Task: estimate the DFT-LDA result for a neutral Si-on-Ir antisite defect (SiIr) in IrNiGe2Si2 in R-3m, #166 (simulation box of 24 atoms).
Answer: density of states N(E) averaged over approximately EF ± 0.4 eV 0.338 states/eV per atom

Q: What does GGA-PBEsol give for In4Al2N5As in Cm, #8?
A: The density of states N(E) averaged over approximately EF ± 0.4 eV is 0.078 states/eV per atom.

Task: estimate the HSE result for P incorporated on the Se sublattice (PSe) (site 2 of 2) in Sc4BiAsSe2 in P2/m, #10 (1 out of 8).
Answer: density of states N(E) averaged over approximately EF ± 0.4 eV 0.326 states/eV per atom

Task: estimate the M11-L result for A15 V3Au in Pm-3n.
Answer: density of states N(E) averaged over approximately EF ± 0.4 eV 1.357 states/eV per atom

Q: What does HSE give for MnPt5P in P4/mmm?
A: The density of states N(E) averaged over approximately EF ± 0.4 eV is 0.317 states/eV per atom, the spin polarization near EF is 13.22 % and the largest atomic spin magnetic moment is 4.458 Bohr magnetons.
Experiment gives it an ordered moment of 3.051 μB (for Mn, 9 K, powder neutron diffraction).

Q: What does SG4 give for Ag3In2GaSe6 in C2/m, #12?
A: The density of states N(E) averaged over approximately EF ± 0.4 eV is 0.343 states/eV per atom and the mixing enthalpy with respect to R-3m AgInSe2 and R-3m AgGaSe2 is 5.853 meV atom⁻¹.

Q: What does GGA-PBEsol give for Mn incorporated on the Fe sublattice (MnFe) in FeCo7 in Fm-3m, #225 (1 out of 4)?
A: The density of states N(E) averaged over approximately EF ± 0.4 eV is 1.215 states/eV per atom, the spin polarization near EF is -38.06 % and the largest atomic spin magnetic moment is 2.511 Bohr magnetons.

Task: estimate the HSE result for Ga incorporated on the B sublattice (GaB) (9-fold site) in Fe3B4 in Immm, #71 (1 out of 20).
Answer: density of states N(E) averaged over approximately EF ± 0.4 eV 0.211 states/eV per atom, spin polarization near EF -37.22 %, total spin magnetic moment of the cell 45.79 Bohr magnetons and largest atomic spin magnetic moment 3.347 Bohr magnetons

Task: estimate the MVS result for a neutral Y interstitial in Y4SbAsSe2 in P2/m (32-atom cell).
Answer: density of states N(E) averaged over approximately EF ± 0.4 eV 0.398 states/eV per atom

Q: What does GGA-PBEsol give for Al incorporated on the Pd sublattice (Al_Pd) in L12 VPd3 (1 out of 24)?
A: The density of states N(E) averaged over approximately EF ± 0.4 eV is 0.981 states/eV per atom, the spin polarization near EF is 81.37 %, the total spin magnetic moment of the cell is 11.9 Bohr magnetons and the largest atomic spin magnetic moment is 1.552 Bohr magnetons.

Q: What does HSE give for a neutral Y interstitial in LaY2In6 in P6/mmm (27-atom cell)?
A: The density of states N(E) averaged over approximately EF ± 0.4 eV is 0.417 states/eV per atom.

Task: estimate the r²SCAN result for a neutral Sn vacancy (site 2 of 2) in La8Sn5Te in I-4 (28-atom cell).
Answer: density of states N(E) averaged over approximately EF ± 0.4 eV 0.912 states/eV per atom

Q: What does r2SCAN+rVV10 give for Zr3Ta2Ge3 in P63/mcm, #193?
A: The density of states N(E) averaged over approximately EF ± 0.4 eV is 0.541 states/eV per atom.

Task: estimate the GGA-PBEsol result for Y7Pt2Se2 in Imm2, #44.
Answer: density of states N(E) averaged over approximately EF ± 0.4 eV 0.840 states/eV per atom

Q: What does GGA-PBEsol give for U3Fe2NiAl3 in P-62m, #189 (remark: doubtful)?
A: The density of states N(E) averaged over approximately EF ± 0.4 eV is 1.633 states/eV per atom, the spin polarization near EF is 42.27 % and the largest atomic spin magnetic moment is 1.143 Bohr magnetons.

Q: What does HSE06+D3(BJ) give for a neutral Mo vacancy (site 2 of 2) in Ta2Mo2S7Te in P3m1 (36-atom cell)?
A: The density of states N(E) averaged over approximately EF ± 0.4 eV is 0.314 states/eV per atom.